Formula, Space group, Method, Shear modulus [GPa], Young's modulus [GPa], observed
rippite (KNbSi₂O₇), -, r2SCAN, 59, 150, -
Cs4MgSb2, R-3m, r²SCAN+rVV10, 4, 10, -
La1 Na2 O2, P3̄m1, r²SCAN+rVV10, 15, 40, -
Cd3 Hg1 Se4, P4̄m2, r²SCAN+rVV10, 14, 38, -
C3 Hf2 Mo1, P6₃/mmc, r2SCAN, 206, 498, -
F10 Hf2 O2 Rb4, Pnnm, r²SCAN+rVV10, 22, 57, -
B2 Pd3, R3̄c, r2SCAN, 62, 167, -
Mg6 Pd3 Sn1, P4/mmm, r2SCAN, 19, 51, -
Bi3 Ge3 La1 S9 Se3, Cc, r2SCAN, 20, 49, -
Al2GeO5, C2/c, r2SCAN, 138, 347, -
Cu2 H1 Mg3, I4/mmm, r2SCAN, 30, 78, -
La1 Pt2 Sr7, Cmmm, r2SCAN, 10, 25, -
B12 Li1 Mg3 Ti2, P6mm, r2SCAN, 139, 323, -
Ba1 F6 Ni2, P3̄1m, r²SCAN+U, 24, 64, -
cubic sodium wolframate, -, r²SCAN+rVV10, 36, 91, -
S2 Sn1 Ta1, P6₃/mmc, PBEsol, 31, 83, -
La2 Y1, P6₃/mcm, PBEsol, 19, 47, -
B1 La1 Mo1 O6, P2₁, r2SCAN, 37, 100, -
Mo5 P4 Te2, R3m, r²SCAN+D4, 59, 144, -
Al1 Ge4 In7 Li4 Sb4, R3m, r²SCAN+rVV10, 30, 74, -
C2 Hf1 Ta1, P4/mmm, r2SCAN, 221, 531, "C2 Hf1 Ta1 (alloy, Fm-3m): Young's modulus 559.3 GPa"
Zr₂CH₂, P3̄m1, r2SCAN, 116, 286, -
ZnAl3GeN5, P1, r2SCAN, 120, 301, -
Be3 Mo1 Ni1 Ta1, R3m, r2SCAN, 121, 303, -